{"formula": "ordered CsI₀.₇₅Cl₀.₂₅", "sg": "Pmmm", "xc": "r2SCAN+rVV10", "formation energy from the elements [eV per atom]": -1.91}
{"formula": "2H-barium manganese trioxide", "sg": "P6₃/mmc", "xc": "PBE+U", "formation energy from the elements [eV per atom]": -2.40}
{"formula": "Co1 Li1 Mn1 Si1", "sg": "F4̄3m", "xc": "PBE", "formation energy from the elements [eV per atom]": -0.28}
{"formula": "rubidium hydride", "sg": "Cmcm", "xc": "r2SCAN+rVV10", "formation energy from the elements [eV per atom]": -0.25, "expt.": "RbH (Fm-3m): formation enthalpy = -0.271 eV/atom (powder, tabulated standard enthalpy of formation)"}
{"formula": "Li2SiN2", "sg": "P-3m1", "xc": "HSE06", "formation energy from the elements [eV per atom]": -0.71}
{"formula": "Al1 Bi2 Br5 S2", "sg": "P1̄", "xc": "r2SCAN+D4", "formation energy from the elements [eV per atom]": -0.87}
{"formula": "ReTcBr8", "sg": "P2", "xc": "r2SCAN+rVV10", "formation energy from the elements [eV per atom]": -0.47}
{"formula": "MnV₃O₂(OH)₉·H₂O", "sg": "P1", "xc": "r2SCAN+U+rVV10", "formation energy from the elements [eV per atom]": -1.59}
{"formula": "zinc(II) fluoride", "sg": "I4̄2d", "xc": "r2SCAN+U", "formation energy from the elements [eV per atom]": -2.41, "expt.": "ZnF2 (P42/mnm): formation enthalpy = -764.4 kJ/mol (298 K, fluorine bomb calorimetry)"}
{"formula": "lanthanum diantimonide", "sg": "P4/nmm", "xc": "r2SCAN", "formation energy from the elements [eV per atom]": -0.89, "expt.": "LaSb2 (Cmce): formation enthalpy = -276 kJ/mol, or -0.954 eV/atom (300 K, direct-reaction isoperibol calorimetry)"}
{"formula": "As1 I1 Se1", "sg": "C2", "xc": "r2SCAN+rVV10", "formation energy from the elements [eV per atom]": -0.18}
{"formula": "S9 Sb3 Tl8", "sg": "Cm", "xc": "r2SCAN+rVV10", "formation energy from the elements [eV per atom]": -0.36}
{"formula": "Cd2 K1 Mg2 P3", "sg": "R3̄m", "xc": "r2SCAN+rVV10", "formation energy from the elements [eV per atom]": -0.56}
{"formula": "antifluorite potassium chloroplatinate", "xc": "r2SCAN", "formation energy from the elements [eV per atom]": -1.46, "expt.": "formation enthalpy = -299.5 kcal/mol (298 K)"}
{"formula": "Os2 Pt1 Sc2 Ta2", "sg": "I4/mmm", "xc": "r2SCAN", "formation energy from the elements [eV per atom]": -0.74}
{"formula": "Cr1 Mo1 O6 V1", "sg": "P4₂nm", "xc": "r2SCAN", "formation energy from the elements [eV per atom]": -2.36}